* Fr2MnI5Cl in I4mm, no. 107: r²SCAN density 5.104 g/cm³, mean distance to the nearest neighbour 2.928 Å, lattice constant a 8.063 Å, lattice constant c 11.72 Å, mean distance from Cl to its nearest neighbour 2.287 Å, mean distance from I to its nearest neighbour 2.739 Å
* In4P2AsSb in I-4, no. 82: PBEsol bulk modulus 56 GPa
* Ti2MoAlN2 in Imm2, no. 44, at a pressure of 12 GPa: LDA volume 11.0 Å³ per atom
* Cu2GeSe3 in Cmc21, no. 36: HSE06 computed band gap 0.77 eV [experimental value: Cu2GeSe3 (Imm2): band gap 0.78 eV]